{"formula": "orthorhombic TaGe", "sg": "Cmcm, #63", "xc": "DFT-r2SCAN", "mean atomic volume [Å3/atom]": 16.7}
{"formula": "orthorhombic Ca2WAl", "sg": "Imma, #74", "xc": "DFT-r2SCAN", "mean atomic volume [Å3/atom]": 29.2}
{"formula": "monoclinic ScSbSe2", "sg": "P2_1/m, #11", "xc": "r²SCAN+rVV10", "mean atomic volume [Å3/atom]": 27.5}
{"formula": "trigonal ZrNbMn3Al", "sg": "P-3m1, #164", "xc": "DFT-r2SCAN", "mean atomic volume [Å3/atom]": 15.8}
{"formula": "rhombohedral PdGaS3", "sg": "R-3m, #166", "xc": "r²SCAN+rVV10", "mean atomic volume [Å3/atom]": 19.0}
{"formula": "CaAgCuCl4", "sg": "P21/c", "xc": "DFT-r2SCAN", "mean atomic volume [Å3/atom]": 24.4}
{"formula": "monoclinic CoRuO2(BO3)", "sg": "P2_1/c, #14", "xc": "r²SCAN+U", "mean atomic volume [Å3/atom]": 9.5}
{"formula": "monoclinic Sc2SnO5", "sg": "P2_1/c, #14", "xc": "r²SCAN+rVV10", "mean atomic volume [Å3/atom]": 11.6}
{"formula": "monoclinic ScSi2O6", "sg": "P2_1/m, #11", "xc": "DFT-r2SCAN", "mean atomic volume [Å3/atom]": 12.1}
{"formula": "hexagonal Er2Fe14Co3", "sg": "P6_3/mmc, #194", "xc": "DFT-r2SCAN", "mean atomic volume [Å3/atom]": 13.4}
{"formula": "triclinic Cs8CrO5(N3)3F", "sg": "P1, #1", "xc": "r²SCAN+rVV10", "mean atomic volume [Å3/atom]": 23.0}
{"formula": "monoclinic CuHgPCl", "sg": "P2_1/c, #14", "xc": "r²SCAN+rVV10", "mean atomic volume [Å3/atom]": 21.8}
{"formula": "triclinic CuTi2MoO6", "sg": "P-1, #2", "xc": "r²SCAN+U", "mean atomic volume [Å3/atom]": 11.5}
{"formula": "LiAlH4", "sg": "Pnma", "xc": "DFT-r2SCAN", "mean atomic volume [Å3/atom]": 9.5, "measured": "LiAlH4 (P21/c): volume = 11.47 Å³/atom (diffraction)"}
{"formula": "trigonal NiAuB", "sg": "P-3m1, #164", "xc": "DFT-r2SCAN", "mean atomic volume [Å3/atom]": 11.9}
{"formula": "tetragonal CdGa2SnAs4", "sg": "I-42m, #121", "xc": "r²SCAN+rVV10", "mean atomic volume [Å3/atom]": 25.1}
{"formula": "WP2Se7", "sg": "P-1", "xc": "r²SCAN+rVV10", "mean atomic volume [Å3/atom]": 26.3}
{"formula": "tetragonal Fe3SnSi", "sg": "P4/nmm, #129", "xc": "DFT-r2SCAN", "mean atomic volume [Å3/atom]": 14.4}
{"formula": "triclinic MnTi2GeO6", "sg": "P1, #1", "xc": "r²SCAN+U", "mean atomic volume [Å3/atom]": 10.6}
{"formula": "AuRuF7", "sg": "P-1", "xc": "r²SCAN+rVV10", "mean atomic volume [Å3/atom]": 13.9}
{"formula": "orthorhombic C7HN", "sg": "Pnma, #62", "xc": "DFT-r2SCAN", "mean atomic volume [Å3/atom]": 9.7}
{"formula": "triclinic Mn2WO5", "sg": "P-1, #2", "xc": "r²SCAN+U", "mean atomic volume [Å3/atom]": 11.9}
{"formula": "tetragonal MnAl4N5", "sg": "I-4, #82", "xc": "DFT-r2SCAN", "mean atomic volume [Å3/atom]": 10.7}
{"formula": "rhombohedral LiMoAsS", "sg": "R3m, #160", "xc": "r²SCAN+rVV10", "mean atomic volume [Å3/atom]": 16.0}